Within DFT-r2SCAN, Y3Au2Al4 (P-62m) is found to have a V/N of 21.1 Å³ per atom.
Within DFT-r2SCAN, TlCuMnS2 (P4/nmm) is found to have a V/N of 21.6 Å³ per atom.
Within r2SCAN+U+rVV10, TiVCl4 (P2/m) is found to have a V/N of 22.2 Å³ per atom.
Within DFT-PBE, Li2MnTeO6 (R3) is found to have a V/N of 9.7 Å³ per atom.
Within DFT-PBEsol, Ba5Bi2O9Br2 (R32) is found to have a V/N of 22.3 Å³ per atom.
Ba5(S3)(HF2)2F6 (P1) was studied in r2SCAN+rVV10, where its V/N equals 18.9 Å³ per atom.
Within DFT-r2SCAN, Ni5In3 (Cmcm) is found to have a V/N of 14.3 Å³ per atom.
Within DFT-r2SCAN, Rb2K2RuO4 (C2/m) is found to have a V/N of 20.1 Å³ per atom.
Within r2SCAN+D4, (PBrCl2)(POCl3) (P-1) is found to have a V/N of 27.1 Å³ per atom.
Within DFT-r2SCAN, Fe2Co4GaAs (P4/mmm) is found to have a V/N of 11.6 Å³ per atom.
Cs2BaCl4 (I-42d) was studied in r2SCAN+rVV10, where its V/N equals 33.5 Å³ per atom.
Within r2SCAN+U, Cs4CoTiO6 (Amm2) is found to have a V/N of 23.0 Å³ per atom.
Ca2Mo3O8 (P63mc) was studied in DFT-r2SCAN, where its V/N equals 12.6 Å³ per atom.
Within DFT-r2SCAN, Ba3Ti3O6(BO3)2 (P31m) is found to have a V/N of 12.9 Å³ per atom. As measured, Ba3Ti3O6(BO3)2 (P-62m) has a volume of 13.03 Å³/atom (diffraction).
Within DFT-r2SCAN, CoGe (cobalt monogermanide) (Pnma) (spin-paired calculation) is found to have a V/N of 12.8 Å³ per atom.
Within DFT-r2SCAN, Na2IrP (P4/nmm) is found to have a V/N of 23.4 Å³ per atom.